First-principles data

compound	space group	case	functional	remark	result	experiment
ordered Sc₀.₂₅Ga₀.₂₅Al₀.₅N	Pm, no. 6	-	DFT-PBE	-	Debye temperature from elastic wave velocities 663.1 K	-
PtV₆Si	Pm3̄, no. 200	(001)-plane biaxial strain: -2.25%	MS2	-	computed band gap 0.0 eV	-
AuI (gold(I) iodide)	P4₂/ncm, no. 138	-	PBE+D3	-	electron band mass 0.53 m_0	-
rocksalt scandium nitride	Fm3̄m, no. 225	-	DFT-PBEsol	-	compression modulus 216 GPa	bulk modulus = 221 GPa (powder, synchrotron XRD in a diamond anvil cell to 53.9 GPa)
Zr₅CN₄	C2/m, no. 12	-	LAK	-	DOS within ~0.2 eV of EF 0.288 states/eV per atom	-
AuNaBr₂	R3̄m, no. 166	pressure: 1 GPa	WC	-	computed minimum direct band gap 1.012 eV	-
Ir₄TiTa	F4̄3m, no. 216	-	DFT-PBE	-	DOS within ~0.2 eV of EF 1.342 states/eV per atom	-
TiCo₆SiGe₅	P6mm, no. 183	[0001] axis strained uniaxially by +0.75%	SevenNet-l3i5 (machine-learned potential)	-	volume per atom 13 Å^3/atom	-
Ca5As3H	P63/mcm	+2% biaxial strain in the (0001) plane	GLLB-SC	-	hole effective mass mh* harmonically averaged over directions 0.281 m_0	-
WGe₂SiO₈	P3m1, no. 156	-	MACE-MPA-0+D3(BJ) (machine-learned potential)	without LO-TO splitting	highest optical phonon frequency at Γ 1087 1/cm	-
monoclinic gallium oxide	-	-	DFT-PBE	-	computed minimum direct band gap 2.220 eV	smallest direct gap = 4.9 eV (β, ARPES)
TiSi (titanium monosilicide)	Cmmm, no. 65	(001)-plane biaxial strain: +3%	LAK	-	computed band gap 0.0 eV	unstrained TiSi (Pnma): band gap = 0 eV (metallic, no gap)
ordered SnSSe₀.₅Te₀.₅	P3m1, no. 156	ordering with P3m1 symmetry, 30% of pairs unlike	PBE+D3(BJ)	-	computed band gap 0.0 eV	-
InCo₂Sb	P2₁, no. 4	-	DFT-PBE	-	DOS within ~0.2 eV of EF 0.945 states/eV per atom; DOS spin polarization near EF -48.48 %; largest on-site spin moment 0.822 μ_B	-
Zr₅HfN₆	Cm, no. 8	(001)-plane biaxial strain: -2.4%	DFT-PBEsol	-	DOS within ~0.4 eV of EF 0.243 states/eV per atom; ΔE vs. the undeformed cell 24.23 meV per atom; mean in-plane stress σ∥ (positive = tensile) -14.31 GPa	-
ZrSiO₄ (zirconium silicate)	F4̄3m, no. 216	(110)-plane biaxial strain: -1.5%	DFT-PBEsol	-	ΔE vs. the undeformed cell 3.407 meV per atom; mean in-plane stress σ∥ (positive = tensile) -1.517 GPa	-